Computed values

Crystal, Space group, Functional, Atomic volume [Å³/atom], measured
CuSbSeTe, C2/m, rev-vdW-DF2, 26, -
TiWN2, P3m1, r²SCAN+D3(BJ), 12, -
Mn2Fe3Ni3, P4mm, MACE-MPA-0 (machine-learned potential), 12, -
Y3Zn2Ga, C2/m, DFT-HSE06, 23, -
ordered Zr0.5Ti1.5Ge, Fmm2, PET-OMAD-S (machine-learned potential), 17, -
Ba3Mg6CuAg2In3, Fmm2, DFT-PBEsol, 27, -
Ta8Co, I4/mmm, DFT-PBEsol, 17, -
Cs4OBr2, I4/mmm, DFT-PBEsol, 42, -
PbCuAsF, P4/nmm, DFT-PBEsol, 18, -
Cd3Zn3Te3SSe2, Cm, DFT-r2SCAN, 28, -
CaPbGeO4, Fdd2, optB86b-vdW, 15, -
Co2MgSi, Immm, DFT-r2SCAN, 11, -
LaNiAgSi2, P4/nmm, DFT-PBEsol, 17, -
GaSe, Amm2, PET-MAD-S 1.6+D3(BJ) (machine-learned potential), 24, GaSe (P63/mmc): volume = 24.24 Å³/atom (diffraction)
Pt8Ni, I4/mmm, MEAM (force field), 15, -
NiBiTe, P3m1, DFT-PBEsol, 23, -